Simulation summary

Within PBE0@PBE, wurtzite zinc monoxide (P6<sub>3</sub>mc) (ε<sub>biax</sub> = +0.8% in the (0001) plane) is found to have a calculated smallest direct gap of 3.289 eV. As measured, unstrained ZnO (adamantine, P63mc) has a band gap of 3.3 eV (300 K).
SrGaSiH (P3m1) (+1.2% biaxial strain in the (0001) plane) was studied in HSE06@PBE, where its calculated smallest direct gap equals 1.597 eV.
NaCl-type barium monoselenide (under uniaxial strain of -0.5% in the [110] direction) was studied in HSE06@PBE, where its calculated smallest direct gap equals 2.929 eV. Experimentally, unstrained BaSe (NaCl type, Fm-3m) has a smallest direct gap of 3.66 eV (single crystal, 2 K, direct gap at X point).
caesium hexachlorogermanate (Fm-3m) was studied in DFT (PBEsol), where its calculated smallest direct gap equals 2.178 eV.
Within SCAN, rock-salt silver monochloride is found to have a calculated smallest direct gap of 3.510 eV. When AgCl (Fm-3m) is measured, the smallest direct gap is 5.15 eV.
Within DFT-LDA, disodium telluride (Fm-3m) (under 6 GPa pressure) is found to have a calculated smallest direct gap of 2.780 eV.
Within HSE06@PBE, rock-salt caesium fluoride (Fm-3m) (under 1 GPa pressure) is found to have a calculated smallest direct gap of 7.631 eV.
B1 potassium fluoride was studied in HSE06@PBE, where its calculated smallest direct gap equals 8.446 eV. Experimentally, it has a band gap of 11.0 eV.
Within PBE0@PBE, BN (P-6m2) (+1.5% biaxial strain in the (0001) plane) is found to have a calculated smallest direct gap of 6.400 eV. Measurements on BN (hexagonal (layered), P63/mmc) find a smallest direct gap of 6.42 eV (film, 300 K, photocurrent excitation spectroscopy).
GeSi<sub>3</sub> (P3m1) (ε<sub>biax</sub> = +0.8% in the (0001) plane) was studied in GW (G0W0 from PBE), where its calculated smallest direct gap equals 1.141 eV.
Within GW (G0W0 from PBE), zinc telluride (F-43m) (+3% biaxial strain in (001), no Poisson relaxation) is found to have a calculated smallest direct gap of 1.863 eV. Experimentally, unstrained ZnTe (cubic, F-43m) has a band gap of 2.26 eV (300 K).
Within B3LYP, CsO<sub>3</sub>Cl (R3m) (keeping the RbO<sub>3</sub>Cl lattice) is found to have a calculated smallest direct gap of 7.069 eV.